First-principles data

1. AgHg2GaTe4 (Pmn2_1, no. 31): HSE06+D3 net magnetic moment μ 0.0 μB/atom
2. LiSrSb (P6_3/mmc, no. 194): r²SCAN+rVV10 mean atomic volume 28 Å3/atom [experiment: LiSrSb (Pnma): volume 27.29 Å³/atom (diffraction)]